Formula; Space group; System; expt.; Theory; Remark; Result
tetragonal perovskite PbTiO₃; -; +1.5% uniaxial strain parallel to [100]; -; DFT (r2SCAN); -; calculated smallest direct gap 3.270 eV
monoclinic BeZnSTe; Cm; (001)-plane biaxial strain: +0.8%; -; DFT (r2SCAN); -; calculated band gap 2.19 eV
tetragonal CaZrO₃; P4mm; -; -; DFT (LDA); -; mean electron effective mass 0.63 m_e
NbMo4; Fmmm; -; -; WC; -; density of states within about 0.2 eV of the Fermi level 0.534 states/eV per atom
hexagonal InScS₃; P6₃/mmc; -; -; r2SCAN+rVV10; -; hole mass (harmonic mean over directions) 0.332 m_e
GeSb₂Se₂Te₂; -; 2D form; -; SCAN; doubtful; electron affinity 5.12 eV
hexagonal WN; P6₃/mmc; -; WN (phase not stated): Young's modulus = 390 GPa (single crystal); DFT (PBEsol); -; "density of states within about 0.2 eV of the Fermi level 0.307 states/eV per atom; shear modulus (Hill average) 241.2 GPa; Young's modulus (Hill average) 604.7 GPa; elastic constant C11 706.0 GPa; elastic constant C12 258.9 GPa; elastic constant C13 233.1 GPa"
orthorhombic BaAu₂ZrSe₄; Imm2; -; -; DFT (LDA); -; density of states within about 0.2 eV of the Fermi level 0.199 states/eV per atom
tetragonal FeF₂; P4₂/mnm; -; volume = 12.16 Å³/atom (diffraction); DFT (PBEsol); not the ground state; volume 11.8 Å³/atom
TiSnSe₄; -; 2D form, under an in-plane biaxial strain of -0.75%; -; PET-OMat-S (machine-learned potential); -; lowest optical phonon at the zone centre (negative if imaginary) -86.49 cm⁻¹
rhombohedral GaBPSb; R3m; -; -; DFT (r2SCAN); -; volume 19.3 Å³/atom
rhombohedral Hf₂Zr₃N₅; R3̄m; -; -; DFT (PBE); -; "elastic constant C33 416.2 GPa; elastic constant C44 184.0 GPa; Poisson's ratio (Hill average) 0.249; longitudinal speed of sound in a polycrystal 6.869 km/s; transverse speed of sound in a polycrystal 3.968 km/s; elastic Debye temperature 573.1 K"
tetragonal ThGa₂; I4₁/amd; (001)-plane biaxial strain: -0.8%; -; DFT (r2SCAN); -; strain normal to the (001) plane 0.629 %
rhombohedral YInO₃; R32; -; -; AM05; -; mean electron effective mass 0.33 m_e
monoclinic ScInN₂; C2/m; (001)-plane biaxial strain: +0.5%; -; DFT (PBE); -; calculated band gap 1.45 eV
monoclinic VTiTe₄; P2/m; -; -; DFT (PBE); -; net magnetic moment 0.24 μB/atom
tetragonal W₂MoO₉; P4/mmm; pressurized to 8 GPa; -; DFT (LDA); -; volume 13.1 Å³/atom
trigonal Ti₃Ta₃Al₂C₄; P3m1; -; -; WC; -; density of states within about 0.4 eV of the Fermi level 0.359 states/eV per atom
monoclinic SnGe₃S₄; C2/m; (001)-plane biaxial strain: -3%; Ge0.75Sn0.25S (Pnma): band gap = 1.4 eV (nanostructure, diffuse reflectance); PBE0; -; calculated band gap 0.00 eV
tetragonal TaAs; I4₁md; -; -; SCAN; doubtful: it includes the strain energy of another functional's geometry; formation energy -0.58 eV/atom
GeTaVS₆; -; 2D form, uniaxially strained in-plane by +3%, normal to a shortest lattice vector; -; DFT (LDA); -; electron affinity 5.64 eV
monoclinic SnSiO₄; P2₁; -; -; SevenNet-0 (machine-learned potential); without LO-TO splitting; highest zone-center phonon frequency 1072 cm-1
NaAuO; Cmme; on the lattice of InAuO; -; hybrid DFT (HSE06); -; calculated smallest direct gap 2.895 eV
cubic PbHfO₃; -; starting from the Pm-3m structure; -; DFT (PBE); -; formation energy -2.56 eV/atom
rhombohedral LaBi₂FeO₆; R3; pressurized to 20 GPa; -; DFT (PBEsol); -; volume 12.5 Å³/atom
YSc6AlN8; Pmm2; -; -; DFT (PBE); -; "density 4.447 g/cm³; mean distance to the nearest neighbour 2.225 Å; lattice constant a 3.187 Å; lattice constant b 4.562 Å; lattice constant c 12.78 Å; mean distance from the Al site to its 6 nearest neighbours 2.197 Å"
hexagonal Ag₂AlBC₂; P6̄m2; lattice fixed to that of Na₂AlBC₂; -; DFT (PBEsol); -; density of states within about 0.2 eV of the Fermi level 0.255 states/eV per atom
tetragonal KScNb₂O₆; I4̄2m; -; -; DFT (PBE); -; density of states within about 0.2 eV of the Fermi level 0.617 states/eV per atom
hexagonal GaBN₂; P6̄2m; -; -; r2SCAN+rVV10; -; hole mass (harmonic mean over directions) 1.178 m_e
rhombohedral NaInSe₂; R3̄m; -1.2% uniaxial strain parallel to [11̄00]; -; revPBE+D3(BJ); -; lowest optical phonon at the zone centre (negative if imaginary) 101.6 cm⁻¹
monoclinic HfSe₂O₆; P2₁/c; -; -; DFT (PBE); -; elastic Debye temperature 253.2 K
rhombohedral CdGeSTe; R3m; -; -; PET-OMat-S (machine-learned potential); -; formation energy -0.26 eV/atom